First-principles data

SCAN run on Al2AsSb (space group R3m), (11-20) surface, 6.3 Å film finished: E_vac − E_VBM = 5.3 eV
HSE06@PBE run on Zn2PI (space group P3m1), (11-20) surface, slab thickness = 6.1 Å finished: E_vac − E_VBM = 6.1 eV
PBE run on CuInSSe (space group P3m1), (11-20) surface, slab thickness = 6.0 Å finished: E_vac − E_VBM = 5.0 eV
r2SCAN+D3(BJ) run on layered hexagonal aluminum nitride, (11-20) surface, slab thickness = 6.6 Å finished: E_vac − E_VBM = 5.0 eV; vs measured: AlN (P63mc): ionisation energy = 9.5 eV (air-exposed epitaxial film, unchanged after sputter and anneal, synchrotron ARUPS)
r2SCAN+rVV10 run on 3R-tungsten disulfide (space group R3m), 2D form, number of layers: 2 (remark: doubtful) finished: E_vac − E_VBM = 5.4 eV; vs measured: WS2 (R3m): ionisation energy = 5.74 eV (film, 1 layer)
r2SCAN run on LiAgReI6 (space group R3), 2D form, layer count 1 finished: E_vac − E_VBM = 6.0 eV
PBE+D3(BJ) run on Pt3SSe5 (space group P31m), 2D form, layer count 1 (remark: doubtful) finished: E_vac − E_VBM = 5.9 eV
vdW-DF run on rock-salt strontium telluride (space group Fm-3m), (110) surface, slab thickness = 7.0 Å finished: E_vac − E_VBM = 3.4 eV